Simulation summary

| Compound | Space group | System | Method | Result | measured |
|---|---|---|---|---|---|
| Mn2CoGa | Imm2 | - | r²SCAN | volume 13 Å³ per atom | - |
| monoclinic lithium metatitanate | - | - | r2SCAN+rVV10 | formation energy -2.9 eV per atom | formation enthalpy -1671 kJ/mol (298.15 K, National Bureau of Standards selected value) |
| Na5Hf2F13 | C2/m | - | r²SCAN | depth of the self-trapped hole's level 5.02 eV; hole self-trapping energy 1.99 eV | - |
| CdIn2SiN4 | No. 121 | (110) facet | r²SCAN | surface energy 1.7 J/m² | - |